DFT results

- trigonal CrNaCsCl₆ [P312]: HSE (remark: doubtful: the run may have ended in a false, metastable or unconverged electronic or spin state) computed band gap Eg 0.00 eV
- tetragonal CuAg₃ [I4/mmm], using the Pd₃Cu cell parameters: MGGAC average DOS within approximately ±0.2 eV of the Fermi level 0.248 states/eV per atom, avg. Fermi velocity vF 13.53 10⁵ m/s
- orthorhombic InTi₂ [Cmcm], (001) biaxial strain, ε = -1.5%: HSE average DOS within approximately ±0.2 eV of the Fermi level 0.478 states/eV per atom, strain energy 7.442 meV per atom, avg. in-plane stress (+ = tension) -4.550 GPa
- orthorhombic Pt₃TiZr₂GeSi₂ [Imm2], strained +2.25% in shear between [010] and [001]: GGA-PBEsol (remark: without LO-TO splitting) highest-frequency Γ mode without LO–TO splitting 339 cm^-1
- cubic antiperovskite Ca₃GeO [Pm-3m]: GGA-PBEsol E_f -1.63 eV atom⁻¹
- C54 TiSi2 [Fddd], +1.2% uniaxial strain along [001]: GGA-PBEsol volume per atom 13.9 Å³ per atom; vs experimental value: unstrained TiSi2 (Fddd): volume = 14.14 Å³/atom (diffraction)
- Na3Sr3P2Sb [P-62m]: DFT-LDA computed band gap Eg 0.90 eV
- TaCuAl [I4mm]: GGA-PBEsol electrical resistivity at 300 K 17.4 μΩ cm
- cubic KRbS [F-43m]: r²SCAN compression modulus 19 GPa
- rhombohedral SnAg₅ [R32], +3.6% (10-10) biaxial strain, out-of-plane dimension fixed: HSE12s strain energy 21.02 meV per atom, avg. in-plane stress (+ = tension) 4.716 GPa
- rhombohedral CdGeBr₆ [R-3]: DD-r2SCANH computed Eg^dir 1.996 eV
- Cd3STe2 [P-3m1], on the lattice of Ca3STe2: HSE computed band gap Eg 0.00 eV